Calculated properties

r²SCAN run on Ca5Fe6O14 [No. 36] finished: K_0 = 91 GPa
r²SCAN+rVV10 run on Au4MoTe4 [No. 2] finished: theoretical bandgap energy = 0.0 eV
r²SCAN run on Sc2Ti2O7 [C2/m] finished: modulus of rigidity = 52 GPa, Young's modulus = 139 GPa
r²SCAN+rVV10 run on Tc(NH3)2O(OH)2 [No. 5] finished: K_0 = 51 GPa
r²SCAN+U run on LaMnRhO4 [No. 143] finished: theoretical min. direct gap = 0.83 eV
r²SCAN run on InWN3 [I-42d] finished: formation energy per atom = -0.1 eV/atom
a test of r²SCAN+U's magnetic order (no splitting calculated) run on AgFe4F14 [No. 2] (remark: not an altermagnet) finished: HSE06 mean altermagnetic band splitting = 0.000 eV
r²SCAN run on (001) CaBe4CN2 surface [No. 38] (remark: may be polar) finished: γ_surf = 1.5 J/m2
r²SCAN run on (01-11) Ni2Cu surface [No. 164] finished: work function φ = 4.9 eV
r²SCAN+U run on Cr2(OH)3Cl3 [No. 8] finished: mass per unit volume = 2.79 g/cc, decomposition energy ΔE_d (compound minus competing phases) = 31 meV per atom
the Hubbard-I limit (on PBEsol, with multiplets scaled to measurement) run on TlYbZnCl7 [No. 2] finished: valency of the f-element ion within the Hubbard-I approximation = 3, energy cost of promoting an electron from the occupied bands into the f states within Hubbard-I = 2.5 eV
DD-r²SCANH with spin-orbit coupling run on bismuth niobate [No. 198] finished: E_g^dir − E_g (DD-r2SCANH) = 0.01 eV
r²SCAN run on MgInO2 [No. 131] finished: cell volume per atom = 14 Å³/atom
r²SCAN run on La3Zr5Ta2 [No. 10] finished: magnetic moment = 0.0 μB per atom
r²SCAN run on Fe3Sc5O12 [P31m] finished: cell volume per atom = 11 Å³/atom
r²SCAN+rVV10 run on Ni2TeS2 [P-1] finished: cell volume per atom = 18 Å³/atom